First-principles data

AlGa5N4Sb2 (Pmm2); GGA-PBEsol; wavenumber of the lowest-lying optical phonon at the Brillouin zone centre (negative if imaginary): -293.1 1/cm
HgPb4S5 (I4); MACE-MPA-0 (machine-learned potential); wavenumber of the lowest-lying optical phonon at the Brillouin zone centre (negative if imaginary): -69.00 1/cm
InGeSb (P63mc), on the lattice of InSnSb; PET-MAD-S 1.6 (machine-learned potential); wavenumber of the lowest-lying optical phonon at the Brillouin zone centre (negative if imaginary): 30.97 1/cm
Rh3Cu6InSn2 (C2/m); r²SCAN; wavenumber of the lowest-lying optical phonon at the Brillouin zone centre (negative if imaginary): 72.66 1/cm
powellite (calcium molybdate); r²SCAN; wavenumber of the lowest-lying optical phonon at the Brillouin zone centre (negative if imaginary): 113.4 1/cm; Tr(κL)/3 at 300 K: 3.417 W m⁻¹ K⁻¹; lattice thermal conductivity perpendicular to the c axis at 300 K: 3.515 W m⁻¹ K⁻¹; c-axis lattice thermal conductivity at 300 K: 3.223 W m⁻¹ K⁻¹; average lattice thermal conductivity of the isotopically pure crystal at 300 K: 3.453 W m⁻¹ K⁻¹ [experiment: thermal conductivity = 3.97 W/(m K) (298 K), thermal conductivity = 3.95 W/(m K) (in the basal plane, 295 K, quoted from Flournoy and Brixner 1965), thermal conductivity = 3.8 W/(m K) (tetragonal, along c, 300 K)]
Sc2C (P-3m1), +1% biaxial strain in the (0001) plane; GGA-PBEsol; wavenumber of the lowest-lying optical phonon at the Brillouin zone centre (negative if imaginary): 207.9 1/cm
Ti2RuCu (Fm-3m); PET-OMat-S (machine-learned potential); wavenumber of the lowest-lying optical phonon at the Brillouin zone centre (negative if imaginary): 134.9 1/cm
NiCu3Ru4P4 (P-43m); GGA-PBEsol; wavenumber of the lowest-lying optical phonon at the Brillouin zone centre (negative if imaginary): 108.2 1/cm
Cs2LiIrBr6 (P-3m1); GGA-PBEsol; wavenumber of the lowest-lying optical phonon at the Brillouin zone centre (negative if imaginary): 39.17 1/cm; ε∞ (isotropic average): 3.707; mean long-wavelength refractive index: 1.925; optical anisotropy Δn (ne − no): -0.011
Rb2TeBr4 (I4/mmm), on the lattice of Rb2SeBr4; DFT-LDA; wavenumber of the lowest-lying optical phonon at the Brillouin zone centre (negative if imaginary): 15.10 1/cm
Ir4S3OCl4 (P3m1); rVV10; wavenumber of the lowest-lying optical phonon at the Brillouin zone centre (negative if imaginary): 93.56 1/cm
AlCuMn (P4/nmm); r²SCAN; wavenumber of the lowest-lying optical phonon at the Brillouin zone centre (negative if imaginary): 145.0 1/cm
Fe2BaSb2 (I4/mmm); GGA-PBEsol (remark: not the ground state); wavenumber of the lowest-lying optical phonon at the Brillouin zone centre (negative if imaginary): -49.94 1/cm
Cs3RbCu2P2 (Pm); r²SCAN; wavenumber of the lowest-lying optical phonon at the Brillouin zone centre (negative if imaginary): 35.15 1/cm
Mn3Pt2 (P4/mmm); GGA-PBEsol (remark: not the ground state; doubtful); wavenumber of the lowest-lying optical phonon at the Brillouin zone centre (negative if imaginary): 50.50 1/cm
SrAgSCl (P4/nmm), +2.4% uniaxial strain along [001], other dimensions held; GGA-PBEsol; wavenumber of the lowest-lying optical phonon at the Brillouin zone centre (negative if imaginary): 39.45 1/cm
InCdRbI6 (P312); SevenNet-l3i5 (machine-learned potential); wavenumber of the lowest-lying optical phonon at the Brillouin zone centre (negative if imaginary): 23.36 1/cm
Zn2Mg2SSe3 (P3m1), uniaxial [11-20] strain of -1%; r²SCAN; wavenumber of the lowest-lying optical phonon at the Brillouin zone centre (negative if imaginary): 39.86 1/cm; ε∞ (isotropic average): 5.063; mean long-wavelength refractive index: 2.250
Ga2Co3Ge (Cmmm), applied [100]–[001] shear of +2.4%; MACE-MPA-0 (machine-learned potential); wavenumber of the lowest-lying optical phonon at the Brillouin zone centre (negative if imaginary): 104.2 1/cm
BaLiAs (P-6m2); PET-MAD-S 1.6 (machine-learned potential); wavenumber of the lowest-lying optical phonon at the Brillouin zone centre (negative if imaginary): 85.62 1/cm; Tr(κL)/3 at 300 K: 3.506 W m⁻¹ K⁻¹; lattice thermal conductivity perpendicular to the c axis at 300 K: 3.338 W m⁻¹ K⁻¹; c-axis lattice thermal conductivity at 300 K: 3.841 W m⁻¹ K⁻¹; average lattice thermal conductivity of the isotopically pure crystal at 300 K: 3.577 W m⁻¹ K⁻¹
platinum monoboride (Cmcm); HSE; wavenumber of the lowest-lying optical phonon at the Brillouin zone centre (negative if imaginary): -56.42 1/cm
PbAs2S4 (R-3m); rev-vdW-DF2; wavenumber of the lowest-lying optical phonon at the Brillouin zone centre (negative if imaginary): 41.40 1/cm
Pd3Sc2Mg (P4/mmm), under 10 GPa; MACE-MPA-0 (machine-learned potential); wavenumber of the lowest-lying optical phonon at the Brillouin zone centre (negative if imaginary): 91.39 1/cm
CdLi2GeSe2Te2 (Fmm2), (010)-plane biaxial strain: -1%; GGA-PBEsol; wavenumber of the lowest-lying optical phonon at the Brillouin zone centre (negative if imaginary): 36.43 1/cm